Calculated properties

Measurements on GeSe (R3m) find c = 10.01 Å (powder XRD). Measurements on GeSe (Pnma) find a density of 5.6 g/cm³. According to rev-vdW-DF2, rhombohedral GeSe (space group R3m) has a length of lattice vector a of 3.957 angstrom, a lattice parameter c of 10.19 angstrom, a crystallographic density Dx of 5.464 g/cm3, a mean distance to the closest neighbouring atom of 2.671 angstrom and a smallest separation between any germanium atom and another atom of 2.671 angstrom.

At the PBEsol level, Cu4Mn4PAs3 (space group Amm2) (+2% biaxial strain in the (001) plane) (remark: not the ground state; doubtful) shows a length of lattice vector a of 3.558 angstrom, a lattice constant b of 7.204 angstrom, a lattice parameter c of 12.50 angstrom, a shortest As–neighbor distance in the first coordination shell of 2.366 angstrom, a first-shell As bond distance (max.) of 2.742 angstrom and a strain component in the direction normal to (001) of -1.499 %.

Measurements on LiPF6 (R-3) find a = 4.932, c = 12.658 Å (single crystal, single-crystal XRD) and a density of 2.84 g/cm³. According to PBEsol, rhombohedral lithium hexafluorophosphate (space group R-3) has a length of lattice vector a of 4.915 angstrom, a lattice parameter c of 12.67 angstrom, a crystallographic density Dx of 2.855 g/cm3 and a mean distance to the closest neighbouring atom of 1.677 angstrom.

According to PBEsol, In2AlSbAs2 (space group P3m1) (-0.8% biaxial strain in the (0001) plane) has a length of lattice vector a of 4.276 angstrom, a lattice parameter c of 10.64 angstrom, a crystallographic density Dx of 5.205 g/cm3, a mean distance to the closest neighbouring atom of 2.577 angstrom, a shortest As–neighbor distance in the first coordination shell of 2.455 angstrom and a first-shell As bond distance (max.) of 2.633 angstrom.

At the PBE+U level, monoclinic MnCoV4O12 (space group C2) shows a length of lattice vector a of 10.26 angstrom, a lattice constant b of 9.208 angstrom, a lattice parameter c of 5.928 angstrom and a lattice parameter β (conventional cell) of 111.0 deg.

At the LDA level, InGaBi2 (space group R3m) shows a length of lattice vector a of 4.564 angstrom, a lattice parameter c of 22.45 angstrom, a crystallographic density Dx of 7.409 g/cm3, a mean distance to the closest neighbouring atom of 2.757 angstrom, a shortest In–neighbor distance in the first coordination shell of 2.844 angstrom and a first-shell In bond distance (max.) of 2.877 angstrom.

At the LDA level, trigonal Cd3SeTe2 (space group P3m1) shows a length of lattice vector a of 4.452 angstrom, a lattice parameter c of 10.88 angstrom, a crystallographic density Dx of 5.969 g/cm3, a mean distance to the closest neighbouring atom of 2.694 angstrom, a shortest Te–neighbor distance in the first coordination shell of 2.756 angstrom and a first-shell Te bond distance (max.) of 2.782 angstrom.

In the lab, MnGeO3 (R-3) shows a = 5.013 Å (ilmenite, high-pressure phase). In the lab, MnGeO3 (orthopyroxene, Pbca) shows a density of 4.777 g/cm³ (calculated from lattice constants, X-ray diffraction). According to PBEsol, ilmenite-type MnGeO3 (space group R-3) has a length of lattice vector a of 5.010 angstrom, a lattice parameter c of 14.31 angstrom, a crystallographic density Dx of 5.621 g/cm3, a mean distance to the closest neighbouring atom of 1.919 angstrom, a shortest Ge–neighbor distance in the first coordination shell of 1.883 angstrom and a first-shell Ge bond distance (max.) of 1.952 angstrom.

In experiments on unstrained ZnSe (hexagonal, P63mc), a = 3.996, c = 6.53 Å. In experiments on unstrained ZnSe (wurtzite, P63mc), the density is 5.266 g/cm³. According to PBE, wurtzite zinc(II) selenide (+3% equibiaxial strain in (0001)) has a length of lattice vector a of 4.170 angstrom, a lattice parameter c of 6.546 angstrom, a crystallographic density Dx of 4.864 g/cm3, a mean distance to the closest neighbouring atom of 2.494 angstrom, a shortest Zn–neighbor distance in the first coordination shell of 2.494 angstrom and a first-shell Zn bond distance (max.) of 2.530 angstrom.

At the PBEsol level, monoclinic CoNi2Cu3Sn2 (space group Pm) (+1.5% [100] uniaxial strain) shows a length of lattice vector a of 4.770 angstrom, a lattice constant b of 4.217 angstrom, a lattice parameter c of 5.183 angstrom, a crystallographic density Dx of 9.628 g/cm3, a mean distance to the closest neighbouring atom of 2.559 angstrom and a shortest Co–neighbor distance in the first coordination shell of 2.589 angstrom.

At the r2SCAN level, a free-standing 2D crystal of SnCdSe2 shows a length of lattice vector a of 4.027 angstrom, a lattice constant b of 11.20 angstrom, a mean distance to the closest neighbouring atom of 2.629 angstrom and a vertical distance between the top and bottom atoms of 3.373 angstrom.

At the PBEsol level, cubic Pt2CuHg (space group Fm-3m) shows a length of lattice vector a of 6.268 angstrom, a crystallographic density Dx of 17.65 g/cm3 and a mean distance to the closest neighbouring atom of 2.714 angstrom.

When unstrained La2O2Te (tetragonal, I4/mmm) is measured, a = 4.12, c = 13.1 Å. According to PBE, tetragonal lanthanum oxytelluride (space group I4/mmm) (-1% equibiaxial strain in (001)) has a length of lattice vector a of 4.095 angstrom, a lattice parameter c of 13.29 angstrom, a crystallographic density Dx of 6.518 g/cm3, a mean distance to the closest neighbouring atom of 2.622 angstrom, a shortest Te–neighbor distance in the first coordination shell of 3.580 angstrom and a first-shell Te bond distance (max.) of 4.540 angstrom.

At the PBE level, trigonal ordered ZnS0.875Se0.125 (space group P3m1) shows a length of lattice vector a of 3.871 angstrom, a lattice parameter c of 25.32 angstrom, a crystallographic density Dx of 4.177 g/cm3, a mean distance to the closest neighbouring atom of 2.362 angstrom, a shortest Zn–neighbor distance in the first coordination shell of 2.347 angstrom and a first-shell Zn bond distance (max.) of 2.473 angstrom.

At the PBE+U level, orthorhombic Li2CdFeF7 (space group Ima2) shows a length of lattice vector a of 11.32 angstrom, a lattice constant b of 6.955 angstrom and a lattice parameter c of 7.769 angstrom.

At the PBE+U level, trigonal Cs2Ni2Ge2O7 (space group P-31m) shows a length of lattice vector a of 5.452 angstrom and a lattice parameter c of 6.999 angstrom.

According to PBE, monoclinic CaGa4O7 (space group C2/c) (-1% [001] uniaxial strain) has a length of lattice vector a of 13.31 angstrom, a lattice constant b of 9.260 angstrom, a lattice parameter c of 5.631 angstrom, a crystallographic density Dx of 4.255 g/cm3, a mean distance to the closest neighbouring atom of 1.890 angstrom and a shortest Ga–neighbor distance in the first coordination shell of 1.826 angstrom.

According to PBE+D3(BJ), trigonal ReSSe (space group P-3m1) (+2% equibiaxial strain in (0001)) has a length of lattice vector a of 3.219 angstrom, a lattice parameter c of 12.23 angstrom, a crystallographic density Dx of 8.989 g/cm3, a mean distance to the closest neighbouring atom of 2.434 angstrom, a shortest Se–neighbor distance in the first coordination shell of 2.576 angstrom and a first-shell Se bond distance (max.) of 2.576 angstrom.

According to PBE, trigonal ordered In0.25Ga0.125Al0.625N (space group P3m1) (-0.8% equibiaxial strain in (0001)) has a length of lattice vector a of 3.216 angstrom, a lattice parameter c of 21.28 angstrom, a crystallographic density Dx of 4.761 g/cm3, a mean distance to the closest neighbouring atom of 1.930 angstrom, a shortest Ga–neighbor distance in the first coordination shell of 1.943 angstrom and a first-shell Ga bond distance (max.) of 1.971 angstrom.

According to PBE+U, monoclinic Ag2FeO2F (space group C2/m) has a length of lattice vector a of 5.385 angstrom, a lattice constant b of 3.035 angstrom, a lattice parameter c of 19.09 angstrom and a lattice parameter β (conventional cell) of 97.80 deg.

At the r2SCAN level, In2AsP (space group P3m1) shows a length of lattice vector a of 4.238 angstrom, a lattice parameter c of 6.966 angstrom, a crystallographic density Dx of 5.143 g/cm3, a mean distance to the closest neighbouring atom of 2.583 angstrom, a shortest P–neighbor distance in the first coordination shell of 2.566 angstrom and a first-shell P bond distance (max.) of 2.581 angstrom.

At the PBEsol level, orthorhombic SrCaCo2O5 (space group Pmmm) (-0.8% equibiaxial strain in (001)) shows a length of lattice vector a of 3.553 angstrom, a lattice constant b of 5.324 angstrom, a lattice parameter c of 5.422 angstrom, a crystallographic density Dx of 5.271 g/cm3, a mean distance to the closest neighbouring atom of 1.976 angstrom and a shortest O–neighbor distance in the first coordination shell of 1.777 angstrom.

In experiments on unstrained InAs (wurtzite, P63mc), a = 4.274 Å. In experiments on unstrained InAs (zinc-blende, F-43m), the density is 5.668 g/cm³ (X-ray density from lattice constant). According to PBEsol, wurtzite indium(III) arsenide (space group P63mc) (+0.5% equibiaxial strain in (11-20)) has a length of lattice vector a of 4.310 angstrom, a lattice parameter c of 7.098 angstrom, a crystallographic density Dx of 5.545 g/cm3, a mean distance to the closest neighbouring atom of 2.639 angstrom, a shortest As–neighbor distance in the first coordination shell of 2.639 angstrom and a first-shell As bond distance (max.) of 2.652 angstrom.

At the PBE level, monoclinic MnAuSi (space group Cm) shows a length of lattice vector a of 14.11 angstrom, a lattice constant b of 6.062 angstrom, a lattice parameter c of 7.406 angstrom and a lattice parameter β (conventional cell) of 121.0 deg.